Computed values

Formula	Space group	Functional	Heat of formation [eV/atom]	measured
filled skutterudite CeFe4P12	Im-3	r2SCAN0	-0.4	-
SrGe2	P-3m1	LAK	-0.5	-
Zn4Si2O7(OH)2·H2O	Imm2	PBE+D3	-1.7	formation enthalpy = -3865 kJ/mol for Zn4Si2H4O10 (298.15 K, melt solution calorimetry)
GaZrPd2	Fm-3m	r2SCANh	-0.8	-